Simulation summary

NbS3-I [P-1], -1.6% biaxial strain in the (001) plane
functional: HSE06+D3
unit-cell edge length a: 4.869 Å
cell parameter along the b axis: 6.581 Å
cell parameter along the c axis: 9.360 Å
density: 4.216 g/cm3
average distance from each atom to its closest neighbor: 2.229 Å
minimum first-shell distance around S: 1.989 Å
expt.: NbS3 (P-1): a = 4.963, b = 6.73, c = 9.144 Å (single crystal, single-crystal X-ray diffraction, on the paper's own axes); unstrained NbS3 (distorted ZrSe3 type, P-1): density = 4.143 g/cm³

FeTl2FCl3 [Immm]
functional: HISS
remark: not the ground state
maximum local spin moment: 3.587 Bohr magnetons

Nb2W2CN [P3m1]
functional: MACE-MPA-0 (machine-learned potential)
G_VRH: 92.47 GPa
modulus of elasticity (Hill average): 250.2 GPa
C11: 454.3 GPa
C12: 183.9 GPa
C13: 210.7 GPa
C33: 428.3 GPa

NbScO4 [P-4m2]
functional: HSE06
calculated bandgap: 3.4 eV
expt.: NbScO4 (monoclinic wolframite-type, P2/c): band gap = 4.8 eV (powder, UV-vis diffuse reflectance)

LaIn2BiTe4 [P2/m]
functional: HSE06
remark: doubtful: so small a gap may close between the k-points
calculated bandgap: 0.0 eV

ZrZnInAl [Pmmm]
functional: PET-OMat-S (machine-learned potential)
remark: without LO-TO splitting
highest-frequency Γ mode without LO–TO splitting: 280 1/cm

BaNi3O4 [Cmmm]
functional: r²SCAN
remark: not the ground state
volume: 15 Å³/atom

C4Cl3CoO4Si [R3]
functional: rVV10
electron band mass: 3.52 m0

Co5Hg [Cmmm]
functional: mBEEF
DOS within ~0.2 eV of EF: 0.668 states/eV per atom
spin polarisation of the electronic states near the Fermi level: -58.59 %
maximum local spin moment: 1.809 Bohr magnetons

SnTi3O [Pm-3m]
functional: SevenNet-0 (machine-learned potential)
lowest zone-center optical phonon frequency (negative if imaginary): 122.7 1/cm

Ni2O3 [R-3m], at 4.5 GPa
functional: r2SCAN+rVV10
unit-cell edge length a: 2.789 Å
cell parameter along the c axis: 41.25 Å
density: 5.929 g/cm3
average distance from each atom to its closest neighbor: 1.837 Å
average of the 3 shortest interatomic distances from the O site: 1.841 Å
expt.: Ni2O3 (phase not stated) at ambient pressure: density = 4.83 g/cm³

SnPb3O [Pm-3m]
functional: PBEsol
remark: without LO-TO splitting
highest-frequency Γ mode without LO–TO splitting: 101 1/cm

VAg2CuS3Se [Cm]
functional: PBEsol
remark: doubtful
one-third of the trace of the high-frequency dielectric tensor: 6.846
zero-frequency electronic refractive index (directional average): 2.616

SrSiVSbO8 [P3]
functional: PBEsol
electron band mass: 0.74 m0

Ni6CuW [P4/mmm]
functional: EAM (force field)
remark: without LO-TO splitting
highest-frequency Γ mode without LO–TO splitting: 310 1/cm

Li7TaO6 [R3]
functional: LDA
calculated bandgap: 4.5 eV